Computed values

formula	symmetry	method	remark	highest zone-center phonon [cm⁻¹]	measured
Cs3RbAgI3	R-3m	r²SCAN+rVV10	without LO-TO splitting	85	-
tetragonal USrON2	P4/mmm, No. 123	r2SCAN	without LO-TO splitting	526	-
hexagonal Li2CN2 (lithium carbodiimide)	P6_3/mmc, No. 194	r2SCAN	without LO-TO splitting	2226	Li2CN2 (I4/mmm): highest zone-centre phonon 2035 cm⁻¹ (powder, diffuse-reflectance FTIR)
SbAsTe2I2	P3m1	r²SCAN+rVV10	without LO-TO splitting	207	-
tetragonal KCsCl2F2	I4mm, No. 107	r2SCAN	without LO-TO splitting	416	-
orthorhombic Zn2BaO3	Cmc2_1, No. 36	r2SCAN	without LO-TO splitting	580	-
tetragonal SrBa2Br6	I4/mmm, No. 139	r²SCAN+rVV10	without LO-TO splitting	145	-
ReO3-type tungstic oxide	-	r2SCAN	without LO-TO splitting	575	-
orthorhombic TaO(PO4) (tantalum oxyphosphate)	Ama2, No. 40	r2SCAN	without LO-TO splitting	1232	-
InOI	Pmmn	r²SCAN+rVV10	without LO-TO splitting	601	-
Na2ZnSiS4	I-4	r2SCAN	without LO-TO splitting	517	-
tetragonal MgTa2O6 (magnesium tantalate)	P4_2/mnm, No. 136	HSE06	without LO-TO splitting	903	-
tetragonal SnCaTe2	P4/mmm, No. 123	r²SCAN+rVV10	without LO-TO splitting	171	-
orthorhombic ScPbAgS3	Imm2, No. 44	r2SCAN	without LO-TO splitting	280	-
monoclinic VBe2O3F3	C2, No. 5	r2SCAN	without LO-TO splitting	1081	-
monoclinic LaSBr (lanthanum sulfide bromide)	P2_1/c, No. 14	r²SCAN+D4	without LO-TO splitting	309	-
cubic SrBaLi2F6	Fm-3m, No. 225	r2SCAN	without LO-TO splitting	464	-
CsBi3S5	Pnma	r²SCAN+rVV10	without LO-TO splitting	315	-
monoclinic LaTaON2 (lanthanum tantalum oxynitride)	Cc, No. 9	r2SCAN	without LO-TO splitting	957	-
hexagonal CaBa2Br6	P-62m, No. 189	r2SCAN	without LO-TO splitting	150	-
rhombohedral SnBi2S4	R-3m, No. 166	r²SCAN+rVV10	without LO-TO splitting	264	-
monoclinic Pb(SCN)2 (lead dithiocyanate)	C2/c, No. 15	r2SCAN	without LO-TO splitting	2066	highest zone-centre phonon 2034 cm⁻¹ (powder, 295 K, Raman)
orthorhombic BaThO3 (barium thorate)	Imma, No. 74	r²SCAN+rVV10	without LO-TO splitting	699	-
monoclinic LaO4I	Cc, No. 9	r²SCAN+D4	without LO-TO splitting	809	-